| crystal | symmetry | system | method | remark | cell volume per atom [A^3/atom] | experiment |
|---|---|---|---|---|---|---|
| AlFeO<sub>3</sub> (aluminum iron oxide) | R3c, rhombohedral | - | CHGNet 0.3.0 (machine-learned potential) | not the ground state | 9.6 | AlFeO3 (Pna21): volume 9.82 Å³/atom (30 K, diffraction) |
| SrLaFeSnO<sub>6</sub> | Pc, monoclinic | - | DFT-r2SCAN | not the ground state | 12.8 | - |
| C<sub>16</sub>H<sub>4</sub>Cl<sub>4</sub>N<sub>4</sub> | P-1, triclinic | at a pressure of 1.5 GPa | r2SCAN+D3(BJ) | - | 11.4 | C16H4Cl4N4 (P-1) at ambient pressure: volume 12.89 Å³/atom (296 K, diffraction) |
| intermetallic HfIr | P4/mmm, tetragonal | - | DFT-PBEsol | - | 16.9 | - |
| Ag<sub>5</sub>PO<sub>4</sub>F<sub>2</sub> | Amm2, orthorhombic | - | DFT-r2SCAN | - | 13.8 | - |
| HfSn2O6 | P-31m | - | r2SCAN-L | - | 12.1 | - |
| Pb<sub>5</sub>TaSb<sub>3</sub>O<sub>15</sub> | P3m1, trigonal | - | MACE-MPA-0 (machine-learned potential) | - | 14.1 | - |
| AuAlSnSe<sub>4</sub> (gold aluminum tin selenide) | P1, triclinic | - | DFT (LDA) | - | 24.5 | - |